{"formula": "SrCaIr4Ge4", "sg": "Cmmm", "xc": "HSE06 hybrid DFT", "mean atomic volume [Å³/atom]": 18.3}
{"formula": "ScInAl2N4", "sg": "P-4m2", "case": "(100) in-plane biaxial strain of -2.4%", "xc": "DFT (PBEsol)", "mean atomic volume [Å³/atom]": 12.2}
{"formula": "ordered In0.5Ga0.5P", "sg": "P3m1", "case": "-0.75% uniaxial strain parallel to [1-100]", "xc": "r2SCAN meta-GGA", "mean atomic volume [Å³/atom]": 22.8}
{"formula": "ordered Sn0.5Ge0.5S", "sg": "Pm", "xc": "r2SCAN+rVV10", "mean atomic volume [Å³/atom]": 23.2}
{"formula": "TaRuFeZn", "sg": "F-43m", "xc": "LAK", "remark": "doubtful", "mean atomic volume [Å³/atom]": 14.8}
{"formula": "Li3TaSe2Te2", "sg": "Cmm2", "case": "+1.5% uniaxial strain parallel to [010]", "xc": "DFT (PBEsol)", "mean atomic volume [Å³/atom]": 32.3}
{"formula": "Pb4Cd2Se5Te", "sg": "P-3m1", "xc": "MACE-MPA-0 (machine-learned potential)", "mean atomic volume [Å³/atom]": 28.8}
{"formula": "Cd3InAlS6", "sg": "R3m", "xc": "rVV10", "mean atomic volume [Å³/atom]": 24.2}
{"formula": "B3As2N", "sg": "P3m1", "xc": "DFT (PBEsol)", "mean atomic volume [Å³/atom]": 11.1}
{"formula": "TiRu2", "sg": "P-6m2", "xc": "r2SCAN meta-GGA", "mean atomic volume [Å³/atom]": 14.3}
{"formula": "TaW", "sg": "Cmmm", "xc": "DFT (PBEsol)", "mean atomic volume [Å³/atom]": 16.5}
{"formula": "PtNi2Si4", "sg": "R-3m", "case": "pressure: 9 GPa", "xc": "HSEsol", "mean atomic volume [Å³/atom]": 12.7}
{"formula": "CoCu7", "sg": "Fmmm", "xc": "DFT (PBEsol)", "mean atomic volume [Å³/atom]": 11.2}
{"formula": "SrAlGaS4", "sg": "I222", "xc": "optB88-vdW", "mean atomic volume [Å³/atom]": 23.7}
{"formula": "gamma-InSe", "case": "(0001) in-plane biaxial strain of -1.2%", "xc": "PET-OMat-S+D3(BJ) (machine-learned potential)", "mean atomic volume [Å³/atom]": 28.9}
{"formula": "La2InFeO6", "sg": "R-3", "xc": "CAM-B3LYP", "remark": "not the ground state", "mean atomic volume [Å³/atom]": 13.1}
{"formula": "Ba2SrSc", "sg": "Pmmm", "xc": "PET-MAD-S 1.6 (machine-learned potential)", "mean atomic volume [Å³/atom]": 47.1}
{"formula": "BeHF", "sg": "I2_12_12_1", "xc": "PET-MAD-S 1.6 (machine-learned potential)", "mean atomic volume [Å³/atom]": 10.5}
{"formula": "RbAuO2", "sg": "C2/m", "measured": "RbAuO2 (Cmcm): volume = 20.89 Å³/atom (diffraction)", "xc": "SevenNet-l3i5+D3(BJ) (machine-learned potential)", "mean atomic volume [Å³/atom]": 18.6}
{"formula": "In2S3", "sg": "R-3c", "case": "pressure: 4 GPa", "measured": "In2S3 (R-3c) at ambient pressure: volume = 21.83 Å³/atom (diffraction)", "xc": "r2SCAN meta-GGA", "mean atomic volume [Å³/atom]": 21.3}
{"formula": "cubic MnZrF6", "case": "(001) in-plane biaxial strain of +0.5%", "xc": "PET-OMat-S (machine-learned potential)", "mean atomic volume [Å³/atom]": 18.2}
{"formula": "Rh10SnPb", "sg": "C2/m", "case": "+2% uniaxial strain along [100]", "xc": "OFR2", "mean atomic volume [Å³/atom]": 14.8}
{"formula": "Ca2AlTaO6", "sg": "R-3", "xc": "DFT (PBEsol)", "mean atomic volume [Å³/atom]": 11.1}
{"formula": "Cd2Mg3STe4", "sg": "R3m", "xc": "AM05", "mean atomic volume [Å³/atom]": 32.4}
{"formula": "ordered Mo1.5W0.5N", "sg": "Pmm2", "case": "-1% uniaxial strain parallel to [001]", "xc": "r2SCAN+SOC", "mean atomic volume [Å³/atom]": 11.9}
{"formula": "CmNi2", "sg": "Fd-3m", "xc": "TM", "mean atomic volume [Å³/atom]": 14.7}
{"formula": "Ba2AgO2F", "sg": "R-3m", "xc": "LDA+U", "mean atomic volume [Å³/atom]": 21.2}
{"formula": "HfWSe2Te2", "sg": "P-6m2", "xc": "optB88-vdW", "mean atomic volume [Å³/atom]": 25.4}
{"formula": "TiSiO4", "sg": "P2/c", "xc": "PET-OMat-S (machine-learned potential)", "mean atomic volume [Å³/atom]": 9.2}
{"formula": "Sc2InAl2N5", "sg": "R-3m", "case": "pressure: 4 GPa", "xc": "PET-OMAD-S (machine-learned potential)", "mean atomic volume [Å³/atom]": 10.1}
{"formula": "TaGaSeCl4", "sg": "C2", "case": "-3% uniaxial strain parallel to [100]", "xc": "rVV10", "mean atomic volume [Å³/atom]": 26.7}
{"formula": "PdNi2AgSn2", "sg": "Cmmm", "xc": "HSE12s", "mean atomic volume [Å³/atom]": 17.8}